Crystal  Symmetry  Case  Theory  Result  lab value
NbFeLiO$_{4}$  Imma  -  LDA  a-axis lattice constant 5.806 Å; cell length b 6.081 Å; c-axis lattice parameter 8.480 Å; density ρ 4.874 g/cm^3; mean nearest-neighbor separation 1.976 Å; minimum first-shell distance around Li 1.967 Å  -
Zn$_{2}$As$_{3}$I  C2/c  +1.5% strain applied along the [010] axis  PBE  a-axis lattice constant 8.044 Å; cell length b 9.511 Å; c-axis lattice parameter 7.787 Å; density ρ 5.460 g/cm^3; mean nearest-neighbor separation 2.538 Å; minimum first-shell distance around As 2.459 Å  -
MgCdZn2S4  P3m1  -3% uniaxial strain along [0001]  PBEsol  a-axis lattice constant 3.949 Å; c-axis lattice parameter 12.50 Å; density ρ 3.892 g/cm^3; mean nearest-neighbor separation 2.351 Å; minimum first-shell distance around S 2.300 Å; longest S–neighbour distance in the first coordination sphere 2.493 Å  -
PtCoFe$_{2}$  Amm2  +1.5% strain applied along the [001] axis  PBE  a-axis lattice constant 7.120 Å; cell length b 3.798 Å; c-axis lattice parameter 11.37 Å; density ρ 11.85 g/cm^3; mean nearest-neighbor separation 2.542 Å; minimum first-shell distance around Co 2.489 Å  -
Ni3Ag3Sn2  Pmm2  -  LDA  a-axis lattice constant 4.382 Å; cell length b 5.620 Å; c-axis lattice parameter 4.803 Å; density ρ 10.35 g/cm^3; mean nearest-neighbor separation 2.681 Å  -
Zn$_{5}$MgO$_{6}$  P-3m1  -2% strain applied along the [11-20] axis  PBE  a-axis lattice constant 3.062 Å; c-axis lattice parameter 15.04 Å; density ρ 6.172 g/cm^3; mean nearest-neighbor separation 2.138 Å; minimum first-shell distance around O 2.110 Å; longest O–neighbour distance in the first coordination sphere 2.218 Å  -
Ti$_{3}$SrBa$_{2}$O$_{9}$  Cm  (001) plane strained biaxially by +2.25%  PBEsol  a-axis lattice constant 5.749 Å; cell length b 17.19 Å; c-axis lattice parameter 3.890 Å; density ρ 5.613 g/cm^3; mean nearest-neighbor separation 2.050 Å; minimum first-shell distance around Ba 2.749 Å  -
Re$_{2}$Gd$_{5}$B$_{2}$C$_{5}$  Cmmm  -  PBE+U  a-axis lattice constant 8.107 Å; cell length b 15.29 Å; c-axis lattice parameter 3.454 Å  -
Pd$_{3}$FeMn$_{2}$  Cmmm  -  LDA  a-axis lattice constant 3.815 Å; cell length b 11.54 Å; c-axis lattice parameter 3.608 Å; density ρ 10.14 g/cm^3; mean nearest-neighbor separation 2.614 Å; minimum first-shell distance around Fe 2.625 Å  -
TaYLa$_{2}$O$_{7}$  Cmmm  at p = 7.5 GPa  PBEsol  a-axis lattice constant 7.233 Å; cell length b 10.75 Å; c-axis lattice parameter 3.887 Å; density ρ 7.250 g/cm^3; mean nearest-neighbor separation 2.115 Å; minimum first-shell distance around Y 2.336 Å  -
PdPtGeSi  Pm  -  r2SCAN  a-axis lattice constant 5.672 Å; cell length b 3.599 Å; c-axis lattice parameter 6.133 Å; density ρ 10.67 g/cm^3; mean nearest-neighbor separation 2.446 Å; β angle of the conventional unit cell 90.13 deg  -
Hf$_{8}$N$_{5}$  P-4m2  +2.4% strain applied along the [001] axis  r2SCAN  a-axis lattice constant 4.462 Å; c-axis lattice parameter 9.357 Å; density ρ 13.35 g/cm^3; mean nearest-neighbor separation 2.217 Å; minimum first-shell distance around Hf 2.182 Å; longest Hf–neighbour distance in the first coordination sphere 2.409 Å  -
cubic copper(I) sulfide  -  -  PBEsol  a-axis lattice constant 5.478 Å; density ρ 6.432 g/cm^3; mean nearest-neighbor separation 2.372 Å  a = 5.725 Å (high digenite, cubic), density 5.6 g/cm³ (β, cubic CaF2 type)
cubic HfO2  Fm-3m  -  LDA  a-axis lattice constant 4.985 Å; density ρ 11.29 g/cm^3; mean nearest-neighbor separation 2.159 Å  a = 5.1 Å (CaF2 type (C1)), density 10.43 g/cm³ (cubic)
theta-dinickel silicide  -  at p = 15 GPa  PBEsol  a-axis lattice constant 3.804 Å; c-axis lattice parameter 4.801 Å; density ρ 8.031 g/cm^3; mean nearest-neighbor separation 2.264 Å; minimum first-shell distance around Si 2.196 Å; longest Si–neighbour distance in the first coordination sphere 2.503 Å  Ni2Si (NiAs type, P63/mmc) at ambient pressure: a = 3.797, c = 4.898 Å (high-temperature phase, above 1214 C); Ni2Si (θ, hexagonal, high-temperature, P63/mmc) at ambient pressure: density 7.91 g/cm³
Cu$_{3}$AgPt  Cm  -  PBE  a-axis lattice constant 9.139 Å; cell length b 2.816 Å; c-axis lattice parameter 6.636 Å; density ρ 11.75 g/cm^3; mean nearest-neighbor separation 2.577 Å; β angle of the conventional unit cell 125.2 deg  -
MoW$_{2}$O$_{9}$  Cmmm  (001) plane strained biaxially by +3.6%  PBEsol  a-axis lattice constant 7.674 Å; cell length b 13.26 Å; c-axis lattice parameter 3.787 Å; density ρ 5.237 g/cm^3; mean nearest-neighbor separation 1.926 Å; minimum first-shell distance around Mo 1.894 Å  -
Co$_{5}$La  Cccm  -  LDA  a-axis lattice constant 4.931 Å; cell length b 8.435 Å; c-axis lattice parameter 7.608 Å; density ρ 9.101 g/cm^3; mean nearest-neighbor separation 2.413 Å; minimum first-shell distance around La 2.633 Å  Co5La (CaCu5 type, P6/mmm): density 8.05 g/cm³
α-cristobalite SiO2  P41212  +1% biaxial strain in the (110) plane  LDA  a-axis lattice constant 4.960 Å; c-axis lattice parameter 6.911 Å; density ρ 2.347 g/cm^3; mean nearest-neighbor separation 1.609 Å; minimum first-shell distance around O 1.609 Å; longest O–neighbour distance in the first coordination sphere 1.610 Å  unstrained SiO2 (cristobalite, P41212): density 2.26 g/cm³ (X-ray density, phase in fly ash sintered at 1200 C, X-ray diffraction); unstrained SiO2 (α cristobalite, P41212): a = 4.97, c = 6.92 Å
PX-phase lead titanate  -  -  PBEsol  a-axis lattice constant 12.39 Å; c-axis lattice parameter 3.772 Å; density ρ 6.955 g/cm^3; mean nearest-neighbor separation 1.916 Å; minimum first-shell distance around Ti 1.770 Å; longest Ti–neighbour distance in the first coordination sphere 1.948 Å  a = 12.385, c = 3.82 Å (293 K, synchrotron powder diffraction); PbTiO3 (P4mm): density 7.96 g/cm³
Sn$_{2}$Si$_{3}$Ge$_{5}$  I-4m2  -  PBEsol  a-axis lattice constant 4.065 Å; c-axis lattice parameter 28.92 Å; density ρ 4.758 g/cm^3; mean nearest-neighbor separation 2.462 Å  -
NbRuO$_{4}$  P2$_{1}$/c  -  PBEsol  a-axis lattice constant 4.931 Å; cell length b 4.918 Å; c-axis lattice parameter 4.948 Å; density ρ 7.140 g/cm^3; mean nearest-neighbor separation 2.010 Å; β angle of the conventional unit cell 90.03 deg  -
Ga2NP  P3m1  at 10 GPa  PBEsol  a-axis lattice constant 3.405 Å; c-axis lattice parameter 5.725 Å; density ρ 5.327 g/cm^3; mean nearest-neighbor separation 2.019 Å; minimum first-shell distance around N 1.920 Å; longest N–neighbour distance in the first coordination sphere 2.032 Å  -
CoFeO$_{2}$  P2/m  (100) plane strained biaxially by -0.75%  PBEsol  a-axis lattice constant 3.144 Å; cell length b 2.768 Å; c-axis lattice parameter 4.150 Å; density ρ 6.824 g/cm^3; mean nearest-neighbor separation 2.075 Å; minimum first-shell distance around Co 2.075 Å  -